Computed values

With DFT-r2SCAN, we obtain for La$_2$LiO$_4$Rb [R3m, rhombohedral] a volume of 18 Å3/atom. Calculations on Al$_2$Na$_2$O$_{10}$Si$_3$ [P-1, triclinic] with DFT-r2SCAN yield a total magnetic moment per atom of 0.0 μB per atom. With DFT-r2SCAN, we obtain for gadolinium aluminum borate (GdAl$_3$(BO$_3$)$_4$) [C2, monoclinic] a density ρ of 4.33 g/cm^3, an energy relative to the most stable decomposition products of -19 meV/atom and an atomization energy per atom of 6.75 eV atom⁻¹. Experimentally, YOF (R-3m) has a band gap of 7.2 eV (powder). Calculations on YOF [R-3m] with G₀W₀@r2SCAN yield a computed E$_g$^QP (G₀W₀) of 7.38 eV. Calculations on Heusler Rh2CuSn [Fm-3m] with DFT-PBE yield a formation enthalpy of -0.3 eV atom⁻¹. With r2SCAN+rVV10, we obtain for Ba$_3$BiO [Pm-3m, cubic] a formation enthalpy of -1.8 eV atom⁻¹. With r2SCAN+rVV10, we obtain for Cs$_2$O$_2$Zn [I4/mmm, tetragonal] a total magnetic moment per atom of 0.0 μB per atom. In the lab, PbSe (Fm-3m) shows a volume of 28.45 Å³/atom (120 K, diffraction). Calculations on rock-salt lead selenide [Fm-3m, cubic] with r2SCAN+rVV10 yield a volume of 29 Å3/atom. Calculations on defect chalcopyrite zinc aluminum telluride with DFT-PBEsol yield a formation enthalpy of -0.4 eV atom⁻¹. With r2SCAN+rVV10, we obtain for ordered Cs$_{0.5}$Na$_{0.5}$ [Fd-3m, cubic] a density ρ of 2.01 g/cm^3, an atomization energy per atom of 0.94 eV atom⁻¹ and a Fermi-level density of states of 0.836 per eV per atom. With DFT-PBE, we obtain for the (221) surface of ScZr3 [Pm-3m] a γ$_{surf}$ of 1.5 J/m^2. Calculations on a crystal of GeO$_2$ with aluminum doping of 10^15 per cm³, thermally annealed at 1000 °C following 1050 °C growth at anion share 1 under hydrogen at 10^0 bar with our DFT code (r2SCAN) (remark: hydrogen from H2 or its compound with the anion, whichever gives it the lower chemical potential) yield a Fermi energy at 300 K of 0.275 eV, an acceptor energy level of 0.112 eV, a log₁₀ of the solubility C$_{sol}$ in cm⁻³ of 20.54 and a dopant supersaturation of -2.42 eV. As measured, CrB (Cmcm) has a work function of 3.03 eV (298 K). Calculations on a (130)-oriented surface of orthorhombic chromium monoboride (spin-restricted) with DFT-PBE yield a vacuum work function of 4.9 eV. Calculations on a crystal of GaSb with zinc doping of 10^19.56 per cm³, thermally annealed at 400 °C following 550 °C growth at anion share 0.75 under hydrogen at 10^−1 bar with our DFT code (r2SCAN) (remark: in holes, at the solubility limit) yield a log10 of the doping limit in cm⁻³ of 20.72. With VASP (PBE+U), we obtain for 6-nm-thick Ga$_{17}$In$_{19}$N$_{36}$ containing Be–O pairs a defect level above the VBM of 0.1694 eV. Measurements on ZnS (phase not stated) find a formation enthalpy of -206 kJ/mol (298 K). Calculations on 2H-zinc sulfide with DFT-r2SCAN yield a formation enthalpy of -1.0 eV atom⁻¹. Calculations on B$_2$BaCNi$_2$ [I4/mmm, tetragonal] with DFT-r2SCAN yield a total magnetic moment per atom of 0.0 μB per atom. Calculations on Pb$_2$Pt [I4/mcm, tetragonal] with r2SCAN+rVV10 yield a volume of 23 Å3/atom. With r2SCAN+U, we obtain for sodium manganese dioxide (NaMnO$_2$) [Pmmn, orthorhombic] a total magnetic moment per atom of 0.0 μB per atom. In the lab, Au (Fm-3m) shows a volume of 16.96 Å³/atom (diffraction). With DFT-PBE, we obtain for gold (Au) a volume of 18 Å3/atom. Calculations on Cl$_4$In$_2$O$_2$Zn [C2/m, monoclinic] with DFT-r2SCAN yield a m*$_{DOS}$,e of 0.42 m0, an effective electron mass m$_n$* in the direction of lowest mass of 0.36 m0, an electron effective mass in the heaviest direction of 0.49 m0, a CB to CB+1 separation ΔE at the CBM k-point of 1.89 eV, a hole density-of-states effective mass of 3.63 m0 and a hole effective mass in the lightest direction of 0.88 m0. Calculations on the (001) surface of ThCr2Si2-type Ir₂NdSi₂ with PET-MAD (on structures that it relaxed, not DFT) yield a MLIP activation barrier E$_a$ for N$_2$ dissociation from the gas phase at MLIP-optimized geometries of 0.00 eV and an activation energy for N$_2$* dissociation (ML potential energies and geometries) of 1.07 eV. Calculations on gallium-doped Si–25% Ge alloy grown at 400 °C with a dopant concentration of 10^20 cm⁻³ with our DFT code (r2SCAN) yield a log10 hole carrier concentration (cm-3) of 20.00, an acceptor energy level of 0.0320 eV and a dopant supersaturation of 0.202 eV. As measured, SmOCl (P4/nmm) has a formation enthalpy of -1000.4 kJ/mol, or -3.4562 eV/atom (tetragonal, 298 K). With DFT-r2SCAN, we obtain for PbFCl-type samarium oxychloride a formation enthalpy of -3.4 eV atom⁻¹.